Simulation summary

Calculations on a (110) slab of δ-H<sub>4</sub>NBr (14.0 Å thin film) with PET-OMAD-S+D3(BJ) (machine-learned potential) yield an E<sub>surf</sub> of 0.28 J/m².
Calculations on the (010) surface of FeNiB in Ima2 (5.0 Å film) with GGA-PBEsol yield a density of electronic states g(E) within roughly 0.2 eV on either side of the Fermi level of 0.885 states/eV per atom, a near-E<sub>F</sub> spin polarization of -55.27 % and a largest on-site spin moment of 2.426 Bohr magnetons.
Calculations on a (100) slab of monoclinic Pb4 S2 Se1 Te1 in No. 12 (21.1 Å thin film) with r2SCAN meta-GGA yield an electron affinity of 4.31 eV.
With GGA-PBEsol, we obtain for rhombohedral Ba1 O6 Sr1 Ti2 in No. 160 a theoretical widest gap in the density of states around E<sub>F</sub> of 2.132 eV and a theoretical electronic gap between occupied and empty levels of 2.132 eV. Measurements on Ba0.5Sr0.5TiO3 (alloy, Pm-3m) find an optical gap of 3.96 eV (film).
Calculations on the (11-20) surface of ScCuTe2 in P3m1 (8.5 Å film) with HSE03 yield a theoretical band gap of 1.60 eV.
Calculations on a (100) slab of tetragonal Ge2 La1 Pd2 in No. 139 (4.3 Å thin film) with r2SCAN meta-GGA (remark: doubtful: it includes the strain energy of another functional's geometry) yield an E<sub>surf</sub> of 1.22 J/m².
With GGA-PBEsol, we obtain for trigonal K2 O3 Te1 in No. 147 an atomic volume of 19.8 Å³/atom. When K2 O3 Te1 (P-3) is measured, the volume is 20.11 Å³/atom (diffraction).
Calculations on trigonal B1 In1 P2 in No. 156 with GGA-PBEsol (remark: without LO-TO splitting) yield a top zone-centre optical mode of 701 1/cm.